DFT results

Calculations on a neutral Hf interstitial in Y2HfPt3Si4 (space group P-4m2) (30-atom cell) with DFT-LDA yield an electronic density of states near the Fermi level (within about 0.4 eV) of 0.456 states/eV per atom. Calculations on the (101) surface of alpha-cristobalite SiO2 (space group P41212) (8.2 Å film) with WC yield a calculated bandgap energy of 5.68 eV. Experimentally, bulk SiO2 (amorphous, fused silica) has a band gap of 8.9 eV. With DFT-LDA, we obtain for 12H-cadmium iodide (space group P-3m1, no. 164) a V/N of 33.3 A^3/atom. When CdI2 (P3m1) is measured, the volume is 35.47 Å³/atom (diffraction). With GGA-PBEsol, we obtain for sulfur replacing tellurium (S_Te) (site 2 of 2) in rhombohedral ScRbTe2 (space group R3m, no. 160) (substitution level 1/14) a substitutional energy of -0.77 eV.